Q: What does PBE0@PBE give for calcite-type LuBO3?
A: The computed band gap is 8.0 eV.

Q: What does GGA-PBE give for orthorhombic AlCu (Pmmn, #59) (at the lattice parameters of PtCu)?
A: The computed band gap is 0.0 eV.
When unstrained AlCu (C2/m) is measured, the band gap is 0 eV (metallic, no gap).

Q: What does PBE0@PBE give for alpha-CsCl (Pm-3m, #221)?
A: The computed band gap is 7.4 eV.
As measured, it has a band gap of 8.3 eV.

Task: estimate the GGA-PBE result for trigonal AgCuTi2 (P3m1, #156) (at the lattice parameters of AgCuAl2).
Answer: computed band gap 0.0 eV

Task: estimate the HSE06@PBE result for trigonal ordered Ga0.5Al0.5N (P3m1, #156).
Answer: computed band gap 4.1 eV

Q: What does LDA give for w-InN (biaxial ε∥ = -2.4%, (0001) plane)?
A: The computed band gap is 0.0 eV.
Experimentally, unstrained InN (P63mc) has a band gap of 0.67 eV.

Q: What does revPBE+D3 give for zinc-blende AlP (F-43m)?
A: The computed band gap is 1.6 eV.
Measurements on AlP (F-43m) find a band gap of 2.45 eV (300 K, indirect absorption edge).

Q: What does rSCAN give for rock-salt LiBr (Fm-3m)?
A: The computed band gap is 5.8 eV.
In experiments on it, the band gap is 7.6 eV (NaCl structure).

Q: What does GLLB-SC give for NaSbF6 (Fm-3m) (at 5 GPa)?
A: The computed band gap is 9.9 eV.

Task: estimate the GGA-PBEsol result for L12 Ag3Au.
Answer: computed band gap 0.0 eV

Q: What does GW (G₀W₀@PBEsol) give for TiPdSi (F-43m)?
A: The computed band gap is 1.0 eV.

Q: What does GW (G₀W₀@PBE) give for trigonal GaAl2N3 (P3m1, #156) (-3% biaxial strain in (0001), no Poisson relaxation)?
A: The computed band gap is 4.1 eV.
When GaAl2N3 (alloy, P63mc) is measured, the band gap is 4.87 eV (film, optical transmittance and reflectance).

Q: What does LAK give for tetragonal InAl2As3 (I-4m2, #119) (at the lattice parameters of GaAl2As3)?
A: The computed band gap is 2.0 eV.

Q: What does GGA-PBEsol give for tetragonal RuRhNiAl3 (P4mm, #99)?
A: The computed band gap is 0.0 eV.

Task: estimate the r²SCANh result for MgGeAs2 (I-42d).
Answer: computed band gap 1.6 eV

Task: estimate the rev-vdW-DF2 result for cubic ZrW2 (Fd-3m, #227) (biaxial ε∥ = -1%, (110) plane).
Answer: computed band gap 0.0 eV
In the lab, unstrained ZrW2 (Fd-3m) shows a band gap of 0 eV (a metal, no gap).

Task: estimate the r²SCAN result for antiperovskite Sc3AlC (Pm-3m, #221).
Answer: computed band gap 0.0 eV

Q: What does HSE06@PBE give for K4BeAs2 (R-3m)?
A: The computed band gap is 1.6 eV.

Task: estimate the r²SCAN+rVV10 result for rhombohedral TiWC (R3m, #160).
Answer: computed band gap 0.0 eV

Q: What does HSEsol give for half-Heusler YNiSb (biaxial ε∥ = +1.2%, (001) plane)?
A: The computed band gap is 0.4 eV.

Task: estimate the GGA-PBE result for hexagonal Li7Mg (P-6m2, #187).
Answer: computed band gap 0.0 eV

Task: estimate the GW (G₀W₀@PBE) result for anatase HfO2 (I4_1/amd, #141).
Answer: computed band gap 6.3 eV
Measurements on HfO2 (amorphous) find a band gap of 5.7 eV (electron energy loss spectroscopy).

Task: estimate the r²SCAN+D3(BJ) result for ZB GaAs (biaxial ε∥ = -2%, (001) plane).
Answer: computed band gap 1.2 eV
Experiment gives unstrained GaAs (sphalerite, F-43m) a band gap of 1.42 eV (298 K).

Q: What does LDA give for zinc-blende ZnS (F-43m, #216) (+3% [001] uniaxial strain)?
A: The computed band gap is 2.1 eV.
As measured, unstrained ZnS (sphalerite, F-43m) has a band gap of 3.6 eV.